CsScH2P2O8 [P21/c] was studied in vdW-DF-C09, where its calculated minimum direct energy gap equals 4.956 eV.
ZrCu2Pb [P63/mmc] was studied in PBEsol, where its reflectance at 589 nm equals 59.93 %, its index of refraction n for 589 nm light equals 4.714, its imaginary part of the refractive index at 589 nm equals 3.796, its index of refraction n for 193 nm light equals 1.349 and its imaginary part of the refractive index at 193 nm equals 2.441.
Within PET-MAD-S 1.6+D3(BJ) (machine-learned potential), NaLi3ZrSe2S2 [Cmm2] (remark: without LO-TO splitting) is found to have a highest optical phonon frequency at Γ of 455 cm-1.
Experiment gives Cu (Fm-3m) a volume of 11.58 Å³/atom (diffraction). hcp Cu [P63/mmc] was studied in PET-OMat-S (machine-learned potential), where its volume per atom equals 11.8 Å³ per atom.
Within TM, Cr3Ga2 [P4/mbm] (remark: not the ground state) is found to have a net magnetic moment μ of 0.49 μB/atom.
Within PBEsol, TaAu2Pd [Pmmn] is found to have an E_form of -0.25 eV atom⁻¹.
TaCr2InB4 [Pmmm] was studied in r2SCAN, where its volume per atom equals 10.2 Å³ per atom.
Measurements on unstrained ScVO4 (I41/amd) find a volume of 11.79 Å³/atom (296 K, diffraction). Within PBEsol, scheelite-type scandium vanadate (-0.5% isotropic strain within the (001) plane) is found to have a volume per atom of 10.2 Å³ per atom.
Within HSE06, AuPd4 [I4/mmm] (remark: doubtful: it relaxed to a cell whose proportions differ from the given one's by over 8%) is found to have a density of electronic states g(E) within roughly 0.2 eV on either side of the Fermi level of 0.895 states/eV per atom.
U2RuGa8 [P4/mmm] (ε_[001] = +1.6%, uniaxial) was studied in r2SCAN (remark: not the ground state), where its calculated band gap E_g equals 0.00 eV.
phosphorus(V) fluoride [P4/n] was studied in HSE06+D3, where its volume per atom equals 13.4 Å³ per atom.
Mn2Ru4SiGe [P4/mmm] was studied in PBEsol, where its bulk modulus B_0 equals 265 GPa.